First-principles data

Fe<sub>2</sub>Co<sub>3</sub>Ge (P-3m1, no. 164), (10-10) surface, 13.8 Å film
functional: GGA-PBEsol
calculated energy band gap: 0.00 eV

PtCu<sub>3</sub> (I4/mmm, no. 139)
functional: HSE
calculated energy band gap: 0.00 eV
lab value: PtCu3 (disordered fcc (A1), Fm-3m): band gap = 0 eV (metallic, no gap)

Y2PdGe (Amm2), (010) surface, 7.7 Å film
functional: HSE
calculated energy band gap: 0.00 eV

Pd<sub>2</sub>AuCuSn<sub>4</sub>, (10-10) thin film, about 11 Å thick, with Sb for the outermost Sn
functional: HISS+SOC
calculated energy band gap: 0.00 eV

MgV<sub>4</sub>AlC<sub>2</sub> (P-6m2, no. 187), (11-20) surface, 4.4 Å film
functional: HSE
calculated energy band gap: 0.00 eV

RuCoCuAl (F-43m, no. 216), (1 1 0) surface, 6.1 Å film
functional: HSE
calculated energy band gap: 0.00 eV

PbCdSn2Se4 (Cccm)
functional: HSE
calculated energy band gap: 0.00 eV

TiVO<sub>4</sub> (Pmma, no. 51), (1 0 0) surface, 7.6 Å film
functional: HISS
remark: doubtful
calculated energy band gap: 0.89 eV

HfTaAg (P4/nmm), (001) surface, 9.6 Å film
functional: HSE
calculated energy band gap: 0.00 eV

LaYBC<sub>2</sub> (I4mm, no. 107), (1 0 0) surface, 5.6 Å film
functional: HSE12
calculated energy band gap: 0.00 eV

YRuSi (P4/nmm, no. 129), (1 0 0) surface, 14.6 Å film
functional: r2SCAN+SOC
calculated energy band gap: 0.00 eV

Ba<sub>2</sub>SrRuSb<sub>2</sub>O<sub>6</sub> (P-3m1, no. 164)
functional: HSE
calculated energy band gap: 0.00 eV

Pt2AgZn2, (100) film, about 7 Å thick (on the ordered crystal's own axes)
functional: DFT-LDA
calculated energy band gap: 0.00 eV

LaPdAuSn<sub>2</sub> (P2<sub>1</sub>/m, no. 11)
functional: HISS+SOC
calculated energy band gap: 0.00 eV

Zr<sub>3</sub>RuO, (110) thin film, about 9 Å thick (on the ordered crystal's own axes)
functional: r²SCAN
calculated energy band gap: 0.00 eV

InTeS (P2<sub>1</sub>/c, no. 14), (1 1 0) surface, 8.4 Å film
functional: GGA-PBEsol
calculated energy band gap: 0.00 eV

KNa<sub>3</sub>Ag<sub>2</sub>SbBi (Pm, no. 6)
functional: GGA-PBEsol
calculated energy band gap: 0.54 eV

AuCu6In2 (C2/m)
functional: HSE
calculated energy band gap: 0.00 eV

InAsS<sub>3</sub> (Immm, no. 71)
functional: HSE
remark: doubtful: two programs disagree under PBEsol
calculated energy band gap: 1.93 eV

Ti<sub>6</sub>C<sub>3</sub>SO (C2, no. 5)
functional: optB86b-vdW+U
calculated energy band gap: 0.00 eV

CdS (P4<sub>2</sub>/mnm, no. 136), (1 1 0) surface, 17.5 Å film
functional: HSE
calculated energy band gap: 0.19 eV
lab value: bulk CdS (wurtzite, P63mc): band gap = 2.5 eV (bulk)

HfNb<sub>6</sub>Mo<sub>2</sub>, (001) thin film, about 9 Å thick (on the ordered crystal's own axes)
functional: HSE
calculated energy band gap: 0.00 eV

V<sub>2</sub>CO (Cmcm, no. 63)
functional: r²SCAN
calculated energy band gap: 0.00 eV

TiRh<sub>2</sub>Ge (I4/mmm, no. 139)
functional: LDA (VWN)
calculated energy band gap: 0.00 eV

Co<sub>2</sub>Pt, (110) thin film, about 7 Å thick ({100} on the underlying cubic axes)
functional: HSE
calculated energy band gap: 0.00 eV

Sr<sub>2</sub>CuO<sub>2</sub>Br (R-3m, no. 166), (11-20) surface, 6.0 Å film
functional: HSE
calculated energy band gap: 2.75 eV

WMoC (P-3m1, no. 164), (10-10) surface, 7.9 Å film
functional: HSE
calculated energy band gap: 0.00 eV

TaTe<sub>2</sub> (P-6m2, no. 187), 2D sheet, 2 layers
functional: rVV10
calculated energy band gap: 0.00 eV
lab value: bulk TaTe2 (C2/m): band gap = 0 eV (metallic, no gap)

ordered Hf<sub>0.25</sub>Ti<sub>0.75</sub>O<sub>2</sub> (Immm, no. 71)
functional: PBE0
calculated energy band gap: 4.35 eV

CaInClBr2 (Cmcm), (110) surface, 12.2 Å film
functional: HSE
calculated energy band gap: 3.78 eV

V<sub>5</sub>Si (Cmmm, no. 65)
functional: HSE
calculated energy band gap: 0.00 eV

In<sub>6</sub>AlGaPtO<sub>8</sub> (F-43m, no. 216)
functional: MVS
calculated energy band gap: 1.23 eV